{"compound": "Ga₂AlN₃", "space_group": "No. 36", "method": "PBE+D3", "remark": "doubtful: it includes the strain energy of another functional's geometry", "heat of formation [eV per atom]": -0.79}
{"compound": "Al₃As₂PO₁₂", "space_group": "No. 5", "method": "DFT-LDA", "remark": "doubtful: it includes the strain energy of another functional's geometry", "heat of formation [eV per atom]": -2.42}
{"compound": "TiAsCl", "space_group": "No. 156", "method": "r2SCAN+rVV10", "heat of formation [eV per atom]": -1.13}
{"compound": "InAu2Bi", "space_group": "P-6m2", "method": "DFT (PBEsol)", "heat of formation [eV per atom]": -0.15}
{"compound": "CsLaZnTe3", "space_group": "Cmcm", "method": "DFT (PBE)", "heat of formation [eV per atom]": -1.17}
{"compound": "orthorhombic PtSi", "space_group": "Pnma", "method": "AM05", "remark": "doubtful: it includes the strain energy of another functional's geometry", "heat of formation [eV per atom]": -0.74, "expt.": "formation enthalpy -120 kJ/mol (298.15 K)"}
{"compound": "Fe2P-type Pt₂Ge", "method": "DFT (PBEsol)", "remark": "doubtful: it includes the strain energy of another functional's geometry", "heat of formation [eV per atom]": -0.37}
{"compound": "ZnHg₃MgTe₅", "space_group": "No. 44", "method": "optB88-vdW", "remark": "doubtful: it includes the strain energy of another functional's geometry", "heat of formation [eV per atom]": -0.33}